Nb-Fe-Pb compound NbFe6Pb6 (P6/mmm, hexagonal) | SevenNet-0 (machine-learned potential) (remark: without LO-TO splitting) | maximum zone-center phonon frequency (no LO-TO splitting): 176 cm^-1
TiGeSi2O8 (P3m1) | PBEsol | hole effective mass (harmonic mean over directions): 1.912 m0
LuGaO3 (lutetium gallium oxide) (P63/mmc, hexagonal), biaxial ε∥ = +0.5%, (0001) plane | TPSS | calculated smallest valence-to-conduction band gap at the same k-point: 3.012 eV
In3GaO6 (indium gallium oxide) (R3, rhombohedral), +3.38% [0001]/[11-20] shear strain | PBE | calculated band gap: 1.1 eV
Ba4P2FCl (C2/m), -0.5% biaxial strain in the (010) plane | HSE06@PBE | calculated band gap: 1.7 eV
AlBNSb (Cm) | vdW-DF-cx | DOS within ~0.2 eV of EF: 0.296 states/eV per atom
orthorhombic perovskite barium titanate | rigid-ion Morse (force field) | relative energy E_rel (reference: R3m structure): 0.00 meV atom⁻¹
zinc blende zirconium carbide (F-43m, cubic) | HSE03 | calculated band gap: 0.8 eV
CsLiTa2O6 (cesium lithium tantalum oxide) (Fm-3m, cubic) | PBE | calculated smallest valence-to-conduction band gap at the same k-point: 2.069 eV
Li2MnO2 (lithium manganese oxide) (P-3m1, trigonal), under uniaxial strain of +1.5% in the [0001] direction | PBEsol | minimum optical phonon frequency ω_min at the Γ point (imaginary modes negative): 153.3 cm^-1
Y5InN6 (yttrium indium nitride) (C2/m, monoclinic) | WC | calculated band gap: 0.8 eV
NaV2O5 (Pmmn) | MACE-MPA-0 (machine-learned potential) | atomic volume: 13 Å^3/atom [experiment: volume = 12.12 Å³/atom (diffraction)]
SnGeSi2O8 (Immm, orthorhombic), under uniaxial strain of -2% in the [100] direction | CHGNet 0.3.0 (machine-learned potential) | E_strain: 4.086 meV atom⁻¹ | uniaxial stress (tension positive): -7.000 GPa
Ga2AlAs3 (gallium aluminum arsenide) (P-4m2, tetragonal), biaxial ε∥ = +3%, (110) plane | PBE+D3(BJ) | electron effective mass: 0.04 m0
InGaSe2 (indium gallium selenide), 2D slab, under an in-plane biaxial strain of +2.25% | PBE0@PBE | calculated smallest valence-to-conduction band gap at the same k-point: 2.545 eV
corundum-type manganese(III) oxide | PBEsol (remark: not the ground state) | atomic volume: 9 Å^3/atom [experiment: Mn2O3 (Ia-3): volume = 10.45 Å³/atom (diffraction)]
indium suboxide (Pn-3m, cubic) | r2SCAN | minimum optical phonon frequency ω_min at the Γ point (imaginary modes negative): -85.75 cm^-1
HfTa2N3 (P-3m1) | PBE | unit-cell parameter a: 3.153 Å | unit cell dimension c: 7.700 Å | crystal density: 14.59 g/cc | average nearest-neighbor distance: 2.222 Å
hafnium oxide (Pca21, orthorhombic) | PET-OMat-S (machine-learned potential) | atomic volume: 11 Å^3/atom [experiment: HfO2 (P21/c): volume = 11.53 Å³/atom (diffraction)]
PtNi3GeSi3 (Pm), -1.2% uniaxial strain along [010] | PBE | DOS within ~0.2 eV of EF: 0.314 states/eV per atom
B2 LuAu (Pm-3m) | PET-MAD-S 1.6 (machine-learned potential) | polycrystalline shear modulus in the Voigt-Reuss-Hill approximation: 30.66 GPa | isotropic Young's modulus in the Voigt–Reuss–Hill (VRH) scheme: 83.02 GPa | C11: 130.0 GPa | C12: 77.15 GPa | C44: 33.84 GPa | Voigt-Reuss-Hill Poisson ratio ν_VRH: 0.354
ScInO2Se (P2/m), at 5 GPa | PBEsol | atomic volume: 16 Å^3/atom
Ag4AsI (I4/mmm, tetragonal) | revTPSS | atomic volume: 22 Å^3/atom
PbHfO2S (P4/mmm, tetragonal), 9 GPa | PBE | atomic volume: 17 Å^3/atom